Calculated properties

1. Rb2CdNiF6 (Fm-3m): PBEsol+U+SOC (remark: not the ground state) net spin moment 0.20 μB per atom
2. Fe3B (Pnma), (010) surface, 13.0 Å film: hybrid DFT (HSE06) net spin moment 1.98 μB per atom
3. MnSnSe4 (P2/m): DFT (r2SCAN) net spin moment 0.49 μB per atom
4. CeAl2Ge2 (P-3m1): MS-PBEl net spin moment 0.23 μB per atom
5. La2Cr2CSi2 (I4/mmm), (100) surface, 9.9 Å film: hybrid DFT (HSE06) net spin moment 0.58 μB per atom
6. Cr3Co (Pm-3n): r2SCAN-L net spin moment 0.54 μB per atom
7. Cr2AlC (R-3m): DFT-PBEsol net spin moment 0.33 μB per atom
8. DyTlSe2 (R-3m): TASK net spin moment 1.25 μB per atom
9. Fe2Pd3Pt3 (Fmmm): vdW-DF-cx (remark: not the ground state) net spin moment 1.06 μB per atom
10. CuMnGaSe3 (P1): DFT (r2SCAN) net spin moment 0.83 μB per atom
11. FePt2 (P6_3/mmc), (10-10) slab, 14.9 Å film: DFT-PBEsol net spin moment 1.30 μB per atom
12. zircon-type GdVO4: PBE0 net spin moment 1.17 μB per atom
13. AgCuF3 (Pnma): WC net spin moment 0.02 μB per atom
14. ZrVTe4 (P2/m), isolated sheet, 1 layer: rVV10 net spin moment 0.24 μB per atom
15. Hf2Ti2CrN4 (Cm): DFT (r2SCAN) net spin moment 0.14 μB per atom
16. TiWCo6Al4 (Pmmm): BEEF-vdW net spin moment 0.32 μB per atom
17. Ru7Co (P-6m2), (11-20) surface, 6.7 Å film: N12 net spin moment 0.15 μB per atom
18. Sc4MnAl3 (P4/mmm): DFT (r2SCAN) net spin moment 0.35 μB per atom
19. MgMnF4 (C2/c): hybrid DFT (HSE06) net spin moment 0.83 μB per atom
20. Co6NiPd (Pmm2): DFT (LDA) net spin moment 1.28 μB per atom
21. NaFeH3 (P6_3/mmc), (11-20) slab, 7.5 Å film: DFT (r2SCAN) net spin moment 0.37 μB per atom
22. Zr2CoS4 (Cm), (010) slab, 5.4 Å film: HSE12s net spin moment 0.24 μB per atom
23. CdVO3 (Pnma): BEEF-vdW net spin moment 0.20 μB per atom; vs experiment: net moment 0.2 μB/atom (roughly, at 2 K, by SQUID magnetometry, on a polycrystal)
24. Ti2Co, film with its surfaces parallel to the (001) planes, about 10 Å thick ({100} on the underlying cubic axes), with Nb for the outermost Ti: PBEsol+SOC net spin moment 0.41 μB per atom